First-principles data

## chalcopyrite ZnSnAs2
HSE06 results
cell parameter a: 5.886 Å
cell parameter along the c axis: 11.783 Å
observed: a = 5.851, c = 11.704 Å (chalcopyrite, 298 K)

## LiYbW2O8 [#13]
r²SCANh results
magnetization M: 0.08 Bohr magnetons per atom

## cubic Y2O3 [Ia-3]
HSE06+D3 results
computed VBM–CBM gap: 5.79 eV
observed: band gap = 5.6 eV (approximate value)

## defect chalcopyrite HgGa2S4 [#82], on the r2SCAN structure
G0W0@PBE results
computed VBM–CBM gap: 2.67 eV
observed: band gap = 2.84 eV (single crystal, photoelectric measurements)

## zircon-type LuVO4 [I41/amd]
r²SCAN+rVV10 results
cohesion energy: 6.78 eV atom⁻¹

## NaCl-type NaH
MACE-MPA-0 (a learned potential that was trained on PBE), at its own relaxed structure and not DFT's results
mean atomic volume: 14.4 Å^3/atom
observed: volume = 14.53 Å³/atom (diffraction)

## rock-salt RbCl [#225]
LDA results
remark: without LO-TO splitting
highest Γ-point phonon frequency: 132 cm⁻¹
observed: RbCl (Fm-3m): highest zone-centre phonon = 118 cm⁻¹ (film, far-infrared transmission)

## γ-CuI [F-43m]
PET-OMAD, harmonic, on a structure that the potential relaxed and DFT didn't results
remark: without LO-TO splitting
highest Γ-point phonon frequency: 144 cm⁻¹
observed: highest zone-centre phonon = 133 cm⁻¹ (single crystal, 80 K, Raman)

## tetragonal BaWO4
BLYP results
remark: without LO-TO splitting
highest Γ-point phonon frequency: 887 cm⁻¹
observed: highest zone-centre phonon = 926 cm⁻¹ (scheelite, single crystal, 300 K, Raman scattering)

## MgGa2S4 [C2/c]
HSE06+D3 results
static ε_r: 9.1

## marcasite FeTe2 [Pnnm]
HSEsol results
computed VBM–CBM gap: 1.22 eV
observed: band gap = 0.92 eV (marcasite, polycrystal, thermal gap, from data above 600 K)

## rock-salt EuSe
revPBE+D3 results
formation enthalpy: -2.12 eV atom⁻¹
observed: formation enthalpy = -450.4 kJ/mol (298 K)

## hcp Co [P63/mmc]
BLYP results
elastic stiffness coefficient c33: 344 GPa
elastic stiffness coefficient c44: 79.2 GPa
elastic stiffness coefficient c66: 79.2 GPa
observed: C33 = 358.1 GPa (hcp), C44 = 75.3 GPa, C66 = 71 GPa (hexagonal, single crystal)

## Tm2S3 [Ia-3]
HSEsol results
formation enthalpy: -2.35 eV atom⁻¹

## orthoferrite YbFeO3 [#62]
LDA results
cell parameter a: 5.335 Å
unit cell dimension b: 7.203 Å
cell parameter along the c axis: 4.997 Å
observed: a = 5.557, b = 7.57, c = 5.231 Å (powder XRD, on the paper's own axes)

## spinel ZnCo2O4
optB86b-vdW results
mean atomic volume: 9.5 Å^3/atom

## orthorhombic BaBr2 [Pnma]
PBE0 results
formation enthalpy: -2.47 eV atom⁻¹
observed: formation enthalpy = -757.2 kJ/mol (quoted from a thermochemical compilation)

## B2 CsCl
r2SCAN results
mean atomic volume: 35.7 Å^3/atom
observed: volume = 35.04 Å³/atom (diffraction)

## columbite-type NiNb2O6
HSEsol results
mean atomic volume: 10.8 Å^3/atom
observed: volume = 11.09 Å³/atom (diffraction)

## (NH4)6Sb4(SO4)3F12 [P3]
r2SCAN results
cohesion energy: 3.75 eV atom⁻¹

## tetragonal CsAuI3 perovskite, on the r2SCAN+rVV10 structure
LC-ωPBE results
computed VBM–CBM gap: 4.25 eV
observed: band gap = 1.06 eV (powder, optical absorption edge)

## body-centered cubic Mo
HSE06 results
cell parameter a: 3.136 Å
observed: a = 3.14 Å (bcc, 298 K)

## chalcopyrite CuInSe2 [#122]
vdW-DF3-opt2 results
formation enthalpy: -0.40 eV atom⁻¹
observed: formation enthalpy = -200 kJ/mol

## W5B21 [#176]
PBE results
remark: in the model cell's axes, which needn't be the real crystal's
elastic stiffness coefficient c11: 610 GPa
elastic stiffness coefficient c12: 110 GPa
elastic stiffness coefficient c13: 145 GPa
elastic stiffness coefficient c33: 530 GPa
elastic stiffness coefficient c44: 259 GPa
elastic stiffness coefficient c66: 250 GPa